Calculated properties

Task: estimate the WC result for Pb3Hg2Te5 (space group C2/m).
Answer: calculated VBM–CBM gap 0.00 eV

Task: estimate the B3LYP result for ordered Mg0.5Zn0.5Se0.25Te0.75 (space group Pm) (biaxial ε_∥ = +3%, (001) plane).
Answer: calculated VBM–CBM gap 1.91 eV

Q: What does hybrid DFT (HSE06) give for CdHgSe2 (space group P-4m2)?
A: The calculated VBM–CBM gap is 0.68 eV.

Task: estimate the HSEsol result for Y3Sc2InN6 (space group P2/m) (uniaxial strain ∥ [100]: -1.5%).
Answer: calculated VBM–CBM gap 1.42 eV

Q: What does DFT (LDA) give for PbZn2PSb (space group P4mm) (4 GPa)?
A: The calculated VBM–CBM gap is 0.00 eV.

Experiment gives Ga0.25Al0.75N (alloy, wurtzite, P63mc) a band gap of 5.25 eV (film, 300 K, deep-UV photoluminescence).
Q: What does DFT (r2SCAN) give for ordered Ga0.25Al0.75N (space group P-4m2) (10 GPa)?
A: The calculated VBM–CBM gap is 3.84 eV.

Task: estimate the DFT-PBEsol result for ordered Cd0.5Zn0.5S (space group P3m1) (using the CdZnSe2 cell parameters).
Answer: calculated VBM–CBM gap 0.97 eV

Task: estimate the vdW-DF-cx result for KLiBr3 (space group R-3c).
Answer: calculated VBM–CBM gap 0.00 eV

In experiments on unstrained TiO2 (rutile, P42/mnm), the band gap is 3.0 eV.
Q: What does hybrid DFT (HSE06) give for rutile TiO2 (space group P42/mnm) (+3% biaxial strain in the (110) plane, other dimensions held)?
A: The calculated VBM–CBM gap is 3.32 eV.

Task: estimate the HSE06@PBE result for Li7SbO6 (space group R3) ([1-100], [11-20] shear strain component = +3.6%).
Answer: calculated VBM–CBM gap 5.49 eV

Task: estimate the hybrid DFT (HSE06) result for a sheet of SrSnF2I2 (remark: doubtful: the step to a band edge, which was taken from another method's bands, may not hold here).
Answer: calculated VBM–CBM gap 3.28 eV

Experimentally, unstrained HfO2 (P21/c) has a band gap of 5.9 eV.
Task: estimate the DFT-PBE result for rutile HfO2 (+2% biaxial strain in (001), no Poisson relaxation).
Answer: calculated VBM–CBM gap 3.77 eV

In experiments on MoSSe (P3m1), the optical gap is 1.78 eV (film, 1 layer, 0 K, photoluminescence of the neutral exciton).
Task: estimate the DFT (LDA) result for MoSSe (space group P-6m2).
Answer: calculated VBM–CBM gap 0.65 eV

Q: What does DFT-PBE give for PtCu3Al4 (space group P4/mmm)?
A: The calculated VBM–CBM gap is 0.00 eV.

Q: What does PBE+D4 give for Mg7Li (space group P-6m2) (-1.5% biaxial strain in (0001), no Poisson relaxation)?
A: The calculated VBM–CBM gap is 0.00 eV.

Task: estimate the HSE06@PBE result for LiZnF3 (space group Cmcm).
Answer: calculated VBM–CBM gap 6.76 eV